Calculated properties

1. KNbO3 (Amm2), -1.2% biaxial strain in the (001) plane: MACE-MPA-0 (machine-learned potential) elastic strain energy 3.390 meV/atom, average in-plane stress (tensile positive) -3.330 GPa
2. TiTaNbRu3 (P3m1): PBEsol (remark: without LO-TO splitting) highest Γ-point phonon frequency 220 cm⁻¹
3. α-cristobalite silica (P41212), +2% (100) biaxial strain: r2SCANh calculated E_g (direct) 7.049 eV [measured: unstrained SiO2 (P42/mnm): optical gap 8.75 eV (single crystal, 290 K, optical absorption threshold)]
4. Mo2CSi (P63/mmc): r2SCAN lowest zone-centre optic mode frequency (negative when imaginary) 83.66 cm⁻¹
5. Ca2RhPt3 (R-3m), +4.5% shear strain between [1-100] and [0001]: r2SCAN (remark: without LO-TO splitting) highest Γ-point phonon frequency 243 cm⁻¹
6. InGa2AsSb2 (P3m1): v2-sregTM electronic DOS in a window of about ±0.2 eV centered on the Fermi energy 0.059 states/eV per atom
7. H5NCl2 (Imm2), external pressure of 2 GPa: HSE06+D3 volume per atom 13 Å³ per atom
8. Mg3ZnSn2O8 (R-3m): SevenNet-l3i5 (machine-learned potential) (remark: without LO-TO splitting) highest Γ-point phonon frequency 666 cm⁻¹
9. B7NSb6 (R3): r2SCAN lowest zone-centre optic mode frequency (negative when imaginary) 129.7 cm⁻¹, relative permittivity ε_r (electronic contribution, averaged over directions) 11.82, isotropically averaged refractive index n(λ → ∞) 3.438
10. YScInN3 (I4mm), +1.6% biaxial strain parallel to (001), zero out-of-plane strain: DSH calculated VBM–CBM gap 1.9 eV
11. Y2Pt3Cu (R-3m): MACE-MPA-0 (machine-learned potential) lowest zone-centre optic mode frequency (negative when imaginary) 47.52 cm⁻¹
12. Ti2VSi3 (Amm2), -0.8% (100) biaxial strain: r2SCAN volume per atom 14 Å³ per atom